Simulation summary

formula  space group  case  method  remark  result  observed
Au2CrO2  P-3m1  (0001) plane strained biaxially by -0.5%  AM05  -  spin polarisation near the Fermi level 86.44 %; largest spin moment on one atom 2.172 μB  -
GeSiO4  I-4  -  DFT-PBEsol  -  theoretical smallest direct gap 4.865 eV  -
MgCd2Hg2Te5  I-4m2  -  DFT-r2SCAN  -  lowest optical phonon at the zone centre (negative if imaginary) 17.78 cm⁻¹  -
CaPdAlSi2  I-4m2  -  DFT-HSE06  -  energy of formation -0.68 eV/atom  -
BaZn2Sn3  P6/mmm  -  DFT-PBEsol  -  elastic constant C44 10.79 GPa; Drude plasma energy (mean over directions) 6.899 eV; Drude plasma energy (in the basal plane) 6.633 eV; Drude plasma energy (along c) 7.401 eV; resistivity times mean free path, ρλ (mean over directions) 11.12 10⁻¹⁶ Ω m²; resistivity times mean free path, ρλ (in the basal plane) 11.81 10⁻¹⁶ Ω m²  -
Cr2FeAl  Pmmm  -  optB88-vdW  doubtful  net moment 0.22 μB/atom  -
RbTlIn2Cl4  P2/m  -  PET-OMAD-S (machine-learned potential)  -  energy of formation -1.10 eV/atom  -
Ba2IrO4  I4/mmm  (110) plane strained biaxially by +1%  DFT-PBEsol  -  lowest optical phonon at the zone centre (negative if imaginary) 89.39 cm⁻¹  -
MgLaCu2  R-3m  -  DFT-PBEsol  -  density of states within about 0.2 eV of the Fermi level 0.703 states/eV per atom; mean Fermi velocity 4.570 10⁵ m/s; Drude plasma energy (mean over directions) 4.873 eV; Drude plasma energy (in the basal plane) 5.504 eV; resistivity times mean free path, ρλ (mean over directions) 11.36 10⁻¹⁶ Ω m²; resistivity times mean free path, ρλ (in the basal plane) 9.035 10⁻¹⁶ Ω m²  -
PbFeO3  Pm-3m  -  DFT-PBEsol  -  lowest optical phonon at the zone centre (negative if imaginary) 68.43 cm⁻¹  -
BiNbO4  I41/a  -  DFT-r2SCAN  -  volume 13.4 Å³/atom  BiNbO4 (P-1): volume 13.55 Å³/atom (diffraction)
Na5CuSbAs  R3m  -  DFT-r2SCAN  -  lowest optical phonon at the zone centre (negative if imaginary) 46.13 cm⁻¹  -